formula	space group	theory	average volume per atom [Å³ per atom]	expt.
cubic Re1 Ti1	Pm-3m	PBE	15.2	volume = 14.95 Å³/atom (diffraction)